Simulation summary

crystal	symmetry	functional	average volume per atom [Å³ per atom]	lab value
Cd4ZnS5	I-4m2	r²SCAN	24.1	-
PtCu₃	#221	EAM (force field)	11.8	-
MoAl	#65	MS1	15.1	-
SiC (silicon carbide)	#58	LDA	10.6	SiC (R3m): volume = 10.33 Å³/atom (diffraction)